1T-titanium ditelluride by PBEsol+D3(BJ)-ATM → volume 23.7 Å³/atom; vs experiment: volume = 26.76 Å³/atom (diffraction)
2H-aluminum nitride, O_{i}^× center, 36-atom cell by r²SCAN → largest shift of a host atom 0.555 Å
Na4IrO4 (space group I4/m), (001) surface, 9.4 Å film by MACE-MPA-0+D3(BJ) (machine-learned potential) → surface energy 0.80 J/m2
Pt6Si3Ge (space group C2/m) by MACE-MPA-0 (machine-learned potential) → shear modulus (Hill average) 58.75 GPa, Young's modulus (Hill average) 160.2 GPa, highest zone-centre vibration of the computed cell 349.1 cm⁻¹, energy of mixing from Pt3Ge2 and Pt3Si2 in the Cmcm structure -6.699 meV/atom, Poisson's ratio (Hill average) 0.363, longitudinal speed of sound in a polycrystal 4.394 km/s
TiTaW2 (space group #35) by LDA → density of states within about 0.2 eV of the Fermi level 1.085 states/eV per atom, mean Fermi velocity 3.849 10⁵ m/s, shear modulus (Hill average) 77.68 GPa, Young's modulus (Hill average) 209.8 GPa, Poisson's ratio (Hill average) 0.350, longitudinal speed of sound in a polycrystal 4.657 km/s
CdSn5O6 (space group Pmm2), Sb substituting for Sn (site 2 of 3), 1 in 10 by PBE+D3 → density of states within about 0.4 eV of the Fermi level 0.142 states/eV per atom
NbWS2Se2 (space group #156), Cl_{Se} center (next to 3 Nb), 12.5% Cl by PBE+D3(BJ) → density of states within about 0.4 eV of the Fermi level 0.296 states/eV per atom
indium antimonide, (110)-oriented slab, about 12 Å thick, with P for the outermost Sb by PBEsol → electron affinity 4.52 eV
ordered Ga0.5Al0.5Bi (space group #156), (11-20) face, 8.9 Å film by PBEsol → ionization energy 4.45 eV
ZrTiP2Cl2 (space group #25), 2D sheet, 2 layers by PBE+D3(BJ) (remark: doubtful) → work function 5.56 eV
Hf2ZrSe6 (space group #162), 2D sheet, 2 layers by HSE06@PBE → calculated band gap 1.14 eV
hexagonal molybdenum ditelluride, 2D sheet, 3 layers by r2SCAN+rVV10 → cleavage energy 0.37 J/m2
anti-CdI2-type Ti2O (space group P-3m1) by PBEsol → volume 11.9 Å³/atom
Sr2LaTaAs4 (space group #12), (100) face, 21.4 Å film by revPBE → calculated band gap 0.00 eV
TiS2 (space group P-3m1), sheet, 1 layer by LDA (remark: doubtful) → work function 5.98 eV
Nb2AlC MAX phase (space group #194) by r²SCAN → density of states within about 0.4 eV of the Fermi level 0.343 states/eV per atom
w-boron nitride (space group #186), C_{N} center, 4.17% C by PBEsol (remark: doubtful) → net spin moment of the cell 0.310 μB, largest spin moment on one atom 0.048 μB
Li2LuBiS4 (space group #12), (010) face, 5.8 Å film by PET-MAD-S 1.6 (machine-learned potential) → surface energy 0.95 J/m2
WMoS2Se2 (space group #187), vanadium at the W position, 1 in 4 by PBE+D3(BJ) (remark: doubtful) → net spin moment of the cell 0.122 μB, largest spin moment on one atom 0.060 μB
Ni3Cd2Sn2 (space group C2/m) by MACE-MPA-0 (machine-learned potential) → shear modulus (Hill average) 28.60 GPa, Young's modulus (Hill average) 76.88 GPa
magnesium tin nitride (space group #160), (11-20) face, 6.8 Å film by PBE+D3(BJ) → ionization energy 5.05 eV
zinc-blende AlAs (space group F-43m), (110) surface, 10.0 Å film by PBEsol → ionization energy 5.34 eV; vs experiment: AlAs (F-43m): ionisation energy = 6 eV
2H-Si0.5Ge0.5, (10-10) face, 10.1 Å film, hydrogen-capped by HSE06@PBE → calculated smallest direct gap 1.471 eV
BiSbSeTe2 (space group #160), 2D sheet, 2 layers by PBE+D3(BJ) → calculated band gap 0.43 eV